compound & space group & system & theory & result & experiment \\
\hline
strontium niobium oxide Sr$_{6}$NbO$_{8}$ & Fm$\bar{3}$m, no. 225 & - & DFT-r2SCAN & density 4.81 g/cm³; formation energy ΔE$_{cp}$ relative to the most competing phases 65 meV atom⁻¹; E$_{coh}$ 5.62 eV atom⁻¹ & - \\
perovskite SrHfS$_{3}$ & - & - & DFT-r2SCAN & density 5.18 g/cm³; formation energy ΔE$_{cp}$ relative to the most competing phases 6 meV atom⁻¹; E$_{coh}$ 5.50 eV atom⁻¹ & - \\
Sc-Cu-Ag compound Sc$_{4}$Cu$_{3}$Ag & Im$\bar{3}$m, no. 229 & - & DFT-r2SCAN & density 5.59 g/cm³; formation energy ΔE$_{cp}$ relative to the most competing phases 22 meV atom⁻¹; E$_{coh}$ 4.08 eV atom⁻¹; total density of states (TDOS) at E$_{F}$ 0.65 per eV per atom & - \\
cobalt nickel gallium antimonide CoNi$_{12}$Ga$_{2}$Sb & I4/mmm, no. 139 & (1 0 1) face & DFT-r2SCAN & specific surface energy 1.9 J m-2 & - \\
cesium lithium oxide Cs$_{2}$Li$_{4}$O$_{3}$ & I4/mmm, no. 139 & - & G₀W₀@r²SCAN (with r²SCAN's spin-orbit coupling added) & computed minimum direct band gap (G0W0+SOC) 4.15 eV; computed minimum direct gap minus fundamental gap from G0W0 with spin-orbit coupling 0.02 eV & - \\
Ba2Sc8Ir5Cu3 & I4/mmm & - & DFT-r2SCAN & density 7.31 g/cm³; formation energy ΔE$_{cp}$ relative to the most competing phases 83 meV atom⁻¹; E$_{coh}$ 5.31 eV atom⁻¹; total density of states (TDOS) at E$_{F}$ 0.61 per eV per atom & - \\
gallium tantalum oxide GaTaO$_{4}$ & Pbcn, no. 60 & (1 1 0) face & DFT-r2SCAN & specific surface energy 1.1 J m-2 & - \\
palladium silver antimonide Pd$_{5}$Ag$_{6}$Sb & P4/mmm, no. 123 & - & DFT-r2SCAN & density 10.93 g/cm³; formation energy ΔE$_{cp}$ relative to the most competing phases 18 meV atom⁻¹; E$_{coh}$ 3.53 eV atom⁻¹; total density of states (TDOS) at E$_{F}$ 0.26 per eV per atom & - \\
magnesium zinc nitride Mg$_{2}$ZnN$_{2}$ & P6$_{3}$/mmc, no. 194 & - & DFT-r2SCAN & mean atomic volume 14 Å³ per atom & - \\
molybdenum aluminum silicide MoAlSi & Pnma, no. 62 & - & DFT-r2SCAN & mean atomic volume 14 Å³ per atom & - \\
zinc oxide ZnO$_{2}$ & Pnnm, no. 58 & - & DFT-HSE06 & computed bandgap 3.7 eV & ZnO2 (Pa-3): band gap 4.6 eV (nanostructure, optical absorption) \\
silver hafnium sulfide AgHf$_{3}$S$_{6}$ & P$\bar{3}$1m, no. 162 & - & r²SCAN+rVV10 & formation energy per atom -1.6 eV atom⁻¹ & - \\
barium tantalum oxide Ba$_{6}$Ta$_{5}$O$_{18}$ & R$\bar{3}$m, no. 166 & - & DFT-r2SCAN & mean atomic volume 14 Å³ per atom & - \\
scandium zirconium phosphide Sc$_{3}$ZrP$_{4}$ & Pm$\bar{3}$m, no. 221 & - & DFT-r2SCAN & formation energy per atom -1.7 eV atom⁻¹ & - \\
thallium dysprosium indium selenide TlDy$_{4}$In$_{3}$Se$_{8}$ & P$\bar{6}$m2, no. 187 & - & r²SCAN+rVV10 & density 6.80 g/cm³; formation energy ΔE$_{cp}$ relative to the most competing phases 30 meV atom⁻¹ & - \\
Mn13Ge2I24 & P-3 & - & r²SCANh & formation energy per atom -0.8 eV atom⁻¹ & - \\